crystal & symmetry & system & theory & remark & top zone-centre optical mode [cm^-1] & lab value \\
\hline
AlTe (aluminum telluride) & Fm-3m & - & LDA & without LO-TO splitting & 152 & - \\
TeSe3O8 & Ama2 & under uniaxial strain of -3% in the [010] direction & rVV10 & without LO-TO splitting & 835 & - \\
Ni3CuN & Pm-3m & - & HSE06 & without LO-TO splitting & 405 & - \\
RuO2 (ruthenium oxide) & P42/mnm & biaxially strained by -1.5% in the (110) plane & r2SCAN & without LO-TO splitting & 749 & unstrained RuO2 (rutile, P42/mnm): highest zone-centre phonon = 715 cm⁻¹ (B2g, highest of Raman-active modes only, Raman scattering) \\
Zn8SeTe7 & P3m1 & -1% biaxial strain in the (10-10) plane & HSE06 & without LO-TO splitting & 227 & - \\
Hf-Fe-Ir-In compound HfFeIrIn & F-43m & biaxially strained by +1.2% in the (110) plane & PET-MAD-S 1.6 (machine-learned potential) & without LO-TO splitting & 215 & - \\
Zr2C (zirconium carbide) & P-3m1 & - & r2SCAN & without LO-TO splitting & 541 & - \\
CaIn2O4 (calcium indium oxide) & Fd-3m & - & PBEsol & without LO-TO splitting & 580 & - \\
Zr-Co-Ni compound ZrCoNi4 & F-43m & P = 2.5 GPa & PET-OMat-S (machine-learned potential) & without LO-TO splitting & 403 & - \\
Ni2As & Fm-3m & - & HSE12 & without LO-TO splitting & 264 & - \\
CsCdTlCl6 (cesium cadmium thallium chloride) & P312 & biaxially strained by +0.75% in the (0001) plane & r2SCAN & without LO-TO splitting & 246 & - \\
K2Pd3Se4 (potassium palladium selenide) & Fmmm & - & PBEsol & without LO-TO splitting & 258 & - \\
Mn-Fe compound Mn5Fe & Cmmm & - & SevenNet-0 (machine-learned potential) & without LO-TO splitting & 274 & - \\
zinc-blende ZnSe & F-43m & - & r2SCAN & without LO-TO splitting & 204 & highest zone-centre phonon = 205 cm⁻¹ (zinc blende, powder, 300 K, Raman scattering) \\
Ta-Pd compound TaPd2 & Immm & biaxially strained by +1.2% in the (001) plane & r2SCAN & without LO-TO splitting & 206 & - \\
K2CdGeO4 & I-4 & - & r2SCAN & without LO-TO splitting & 751 & - \\
Mg3In2O6 (magnesium indium oxide) & R3m & - & SevenNet-l3i5 (machine-learned potential) & without LO-TO splitting & 638 & - \\
SrPtTeO6 & P312 & -4.5% biaxial strain in the (0001) plane, other dimensions held & r2SCAN+D3(BJ) & without LO-TO splitting & 737 & - \\
Ga2AlPSb2 & Imm2 & - & HSE06 & without LO-TO splitting & 385 & - \\
Sc2Te & I4/mmm & -1.5% biaxial strain in the (001) plane & PBEsol & without LO-TO splitting & 299 & - \\
NaIBr2 & P63/mmc & - & r2SCAN & without LO-TO splitting & 208 & - \\
PdSbAs & Pmn21 & - & HSE06 & without LO-TO splitting & 236 & - \\
Ru-Rh-Ga compound RuRh2Ga3 & P4/mmm & - & HSE06 & without LO-TO splitting & 267 & - \\
ordered In0.25Ga0.25Al0.5N & C2/m & P = 8 GPa & r2SCAN & without LO-TO splitting & 737 & - \\
Lu2SbTe & R3m & - & PET-MAD-S 1.6 (machine-learned potential) & without LO-TO splitting & 157 & - \\
Zr-Ta-Al compound ZrTaAl & Imma & - & HSE06 & without LO-TO splitting & 414 & - \\
GaAl3N3Bi & P3m1 & - & rVV10 & without LO-TO splitting & 722 & - \\
2H-NbSe2 & P63/mmc & +3% shear strain between [1-100] and [0001] & r2SCAN+D3(BJ) & without LO-TO splitting & 301 & - \\
Ga5N2P2As & R3m & lattice fixed to that of Al5N2P2As & PBEsol & without LO-TO splitting & 619 & - \\
Mo & P6/mmm & - & EAM (force field) & doubtful: it relaxed to a cell whose proportions differ from the given one's by over 8%; without LO-TO splitting & 228 & - \\
Zr-Ni-Sn compound Zr2Ni2Sn & Cmmm & biaxially strained by +1.5% in the (010) plane & HSE06 & without LO-TO splitting & 244 & - \\
W3NbGeSi7 & P4mm & - & PET-MAD-S 1.6 (machine-learned potential) & without LO-TO splitting & 447 & - \\